Simulation summary

compound  symmetry  system  method  remark  result  measured
monoclinic PbHgMo4  C2/m, No. 12  at 12 GPa  SevenNet-l3i5 (machine-learned potential)  -  volume per atom 16.9 Å^3/atom  -
10H-SiC  P3m1, No. 156  -  PBE0@PBE  -  calculated bandgap 3.58 eV  SiC (6H, P63mc): band gap = 3.03 eV (300 K)
zinc blende HgTe  -  -  PBE+D3(BJ)  -  volume per atom 36.1 Å^3/atom  volume = 34.01 Å³/atom (diffraction)
monoclinic Nb3TaP4  C2, No. 5  -1.5% biaxial strain in the (010) plane  PET-OMAD-S (machine-learned potential)  -  energy relative to the unstrained structure 7.581 meV atom⁻¹; average in-plane stress (tensile positive) -5.140 GPa  -
cubic Co7Zr4Ge6  Im-3m, No. 229  +3.6% biaxial strain in the (111) plane  SevenNet-0 (machine-learned potential)  -  energy relative to the unstrained structure 24.83 meV atom⁻¹; average in-plane stress (tensile positive) 7.180 GPa  -
WO3  Pm-3m  -  r2SCAN+SOC  -  K0 256 GPa  WO3 (P21/c): bulk modulus = 27 GPa
Pb2AlBiO6  Fm-3m  -  r2SCAN meta-GGA  -  E_f -1.60 eV per atom  -
tetragonal Ni2Fe3  P4/mmm, No. 123  -1% biaxial strain in the (001) plane  DFT (PBEsol)  -  a 2.418 Å; c 18.27 Å; crystal density 8.861 g/cm³; average nearest-neighbor distance 2.418 Å; shortest bond length from Fe to its first coordination sphere 2.418 Å; largest Fe–ligand distance in the first coordination shell 2.584 Å  -
CuSbS2O8  Pm  -  GW (G₀W₀@PBE)  -  calculated bandgap 1.35 eV  -
monoclinic Mn3FeTe4  C2/m, No. 12  -  optB88-vdW  -  magnetic moment 0.13 μ_B/atom  -
cubic TiZrBa2O6  Fm-3m, No. 225  -  HSE03  -  calculated lowest direct bandgap 3.671 eV  -
orthorhombic Ni3PtGe4  Cmmm, No. 65  -  DFT (PBE)  doubtful: it includes the strain energy of another functional's geometry  E_f -0.05 eV per atom  -
MnFe2Ni3  P4/mmm  -1% biaxial strain in the (001) plane  DFT-LDA  -  near-Fermi-level density of states (DOS, window half-width ≈ 0.2 eV) 1.066 states/eV per atom; spin polarisation near the Fermi level -13.81 %; highest spin magnetic moment among all atomic sites 2.241 Bohr magnetons; average in-plane stress (tensile positive) -3.677 GPa  -
tetragonal TiZrHf2O8  P-42m, No. 111  +0.8% uniaxial strain along [100]  MACE-MPA-0+D3(BJ) (machine-learned potential)  -  volume per atom 10.9 Å^3/atom  -
tetragonal SnZrSr2O6  P4/mmm, No. 123  at 8 GPa  DFT-LDA  -  elastic constant C33 426.7 GPa; elastic constant C44 83.52 GPa; ν (Hill average) 0.279; longitudinal sound velocity vl (polycrystalline) 7.551 km s⁻¹; transverse wave speed cT in a polycrystalline solid 4.183 km s⁻¹; Debye temperature (elastic) 591.6 K  -
monoclinic BeMgTe4  P21/c, No. 14  -  PET-OMAD-S (machine-learned potential)  -  K0 50 GPa  -